Calculated properties

r2SCAN predicts that rock-salt CsF (Fm-3m) (+1% biaxial strain in the (001) plane) has a volume per atom of 27.6 Å^3/atom. As measured, unstrained CsF (Fm-3m) has a volume of 27.11 Å³/atom (diffraction).
LDA gives ordered TaW₀.₂₅Mo₀.₇₅N₂ (C2/m) (+2.25% equibiaxial strain in (010), other strain components zero) a density of states N(E) averaged over approximately EF ± 0.4 eV of 0.428 states/eV per atom.
LAK gives Ni₂SeO (P4/mmm) (pressure: 5 GPa) a density of states N(E) averaged over approximately EF ± 0.2 eV of 0.253 states/eV per atom, a ⟨vF⟩ of 5.408 10⁵ m/s, a spin polarisation near the Fermi level of -34.44 % and a maximum local spin moment of 1.587 μ_B.
PBEsol predicts that α-Ti (P6₃/mmc) ([0001], [11̄00] shear strain component = +5.4%) has a density of states N(E) averaged over approximately EF ± 0.2 eV of 1.093 states/eV per atom, a ⟨vF⟩ of 2.645 10⁵ m/s, a strain energy per atom of 7.097 meV per atom and a shear component of the stress tensor of 2.272 GPa.
SevenNet-l3i5 (machine-learned potential) gives In₂Hf₂O₇ (indium hafnium oxide) (C2/m) (remark: without LO-TO splitting) a highest optical phonon frequency at Γ of 876 1/cm.
EAM (force field) predicts that the Ti-W compound TiW (Cmmm) (-3% isotropic strain within the (001) plane) has a frequency of the lowest Γ-point optical mode (negative values denote imaginary frequencies) of 102.8 1/cm.
vdW-DF-cx predicts that rock-salt TaC (Fm-3m) has a density of states N(E) averaged over approximately EF ± 0.2 eV of 0.317 states/eV per atom and a ⟨vF⟩ of 9.529 10⁵ m/s.
PBE predicts that β-TaNO (-3.6% uniaxial deformation along [001], cell otherwise fixed) has a calculated minimum direct band gap of 2.029 eV. As measured, unstrained TaNO (P21/c) has a smallest direct gap of 2.67 eV (powder, optical).
PBE gives a two-dimensional (2D) nanosheet of GaI₃ (gallium iodide) an EA of 4.78 eV.
PBEsol predicts that ordered Mg₀.₅Cd₀.₅SnO₃ (R3) (+1% isotropic strain within the (0001) plane) has a me* of 0.22 m₀.
PBEsol+D3 predicts that K₄BiSbO₅ (Amm2) has a calculated energy gap of 0.00 eV.
LDA gives NbSSe (P-6m2) (remark: doubtful) a density of states N(E) averaged over approximately EF ± 0.4 eV of 0.697 states/eV per atom.
PBEsol gives CdZnSSe (Pmm2) (+1% biaxial strain in the (010) plane) a volume per atom of 23.6 Å^3/atom.
PBEsol gives ZrS2 (P21/c) a ρ of 4.328 g/cm^3, an avg. NN distance rNN of 2.520 Å, a unit-cell edge length a of 6.044 Å, a lattice constant b of 6.342 Å, a c lattice constant of 6.303 Å and an angle β between the conventional lattice vectors a and c of 99.31 deg. In the lab, ZrS2 (C6 (CdI2 type), P-3m1) shows a density of 3.87 g/cm³ (298 K).
LDA gives TiF2Br2 (Cmmm) a volume per atom of 22.8 Å^3/atom.
RPBE predicts that BaSrHf2O6 (P4/mmm) (+1% uniaxial strain along [110]) has a calculated minimum direct band gap of 3.909 eV.
PBE gives Bi8Se3S (P3m1) (+2.4% uniaxial strain along [0001]) (remark: doubtful) a strain energy per atom of 2.293 meV per atom.
PBE+D3(BJ) predicts that HfZrS4 (P-3m1) has a volume per atom of 21.7 Å^3/atom.
PBE predicts that Pt4Ni2Ge3 (Amm2) has a unit-cell edge length a of 3.564 Å, a lattice constant b of 11.17 Å, a c lattice constant of 6.609 Å, a ρ of 14.08 g/cm^3 and an avg. NN distance rNN of 2.452 Å.
PET-OMat-S (machine-learned potential) predicts that GaAl2 (I4/mmm) (+1.6% uniaxial strain along [100]) has a volume per atom of 17.1 Å^3/atom.
PBE+D4 predicts that cubic SbK₃ (Fm3̄m) (remark: without LO-TO splitting) has a highest optical phonon frequency at Γ of 114 1/cm.
MACE-MPA-0 (machine-learned potential) predicts that ordered PbSe₀.₇₅S₀.₂₅ (Pm3̄m) has a Voigt–Reuss–Hill shear modulus of 22.32 GPa, a Young's modulus E in the Hill approximation of 57.49 GPa, a second-order elastic constant C11 of 100.3 GPa, a second-order elastic constant C12 of 17.70 GPa, a second-order elastic constant C44 of 14.40 GPa and a Poisson's ratio from the Hill-averaged bulk and shear moduli of 0.288.
PBE+D3(BJ) predicts that LiH₄BiO₄ (P2/m) has a ρ of 4.801 g/cm^3, an avg. NN distance rNN of 1.226 Å, a unit-cell edge length a of 4.654 Å, a lattice constant b of 3.625 Å, a c lattice constant of 5.824 Å and an angle β between the conventional lattice vectors a and c of 91.39 deg.
PET-OMat-S (machine-learned potential) predicts that HfCo6Ge6 (P6/mmm) (-1% uniaxial strain along [11-20]) has a volume per atom of 13.1 Å^3/atom.
PBEsol predicts that RhCo (P-6m2) (+0.5% biaxial strain in the (11-20) plane) has a total DOS at the Fermi energy of 1.135 states/eV per atom, a ⟨vF⟩ of 3.609 10⁵ m/s, a spin polarisation near the Fermi level of -10.31 %, a maximum local spin moment of 1.926 μ_B, a strain energy per atom of 0.831 meV per atom and a mean in-plane stress (negative in compression) of 2.398 GPa.
PBE predicts that CuPt-ordered GaAlAs2 (R3m) (at 1.5 GPa) has a volume per atom of 23.1 Å^3/atom.
PW91 gives BiIn₃Se₂Te₄ (Imm2) (remark: doubtful) a density of states N(E) averaged over approximately EF ± 0.2 eV of 0.494 states/eV per atom.
PBE+D3(BJ) gives CdCl2 (R-3m) (+2% biaxial strain in the (0001) plane) (remark: without LO-TO splitting) a highest optical phonon frequency at Γ of 217 1/cm.
PET-OMat-S (machine-learned potential) predicts that ordered HgS₀.₅Te₀.₅ (R3m) has a frequency of the lowest Γ-point optical mode (negative values denote imaginary frequencies) of 17.90 1/cm.
mBJ gives ordered Na₀.₂₅Li₀.₇₅H (Pmmm) (-1.5% isotropic strain within the (100) plane) (remark: doubtful) a reciprocal of the direction-averaged inverse hole effective mass of 1.134 m₀.
MACE-MPA-0+D3(BJ) (machine-learned potential) gives NaCaIn3P4 (P-43m) a Voigt–Reuss–Hill shear modulus of 15.58 GPa, a Young's modulus E in the Hill approximation of 42.66 GPa, a second-order elastic constant C11 of 74.97 GPa, a second-order elastic constant C12 of 43.90 GPa, a second-order elastic constant C44 of 15.62 GPa and a Poisson's ratio from the Hill-averaged bulk and shear moduli of 0.369.
HSE06 gives ZnTe (zinc telluride) (-0.8% isotropic strain within the (001) plane) a calculated minimum direct band gap of 1.988 eV. Measurements on unstrained ZnTe (F-43m) find a band gap of 2.39 eV (2 K).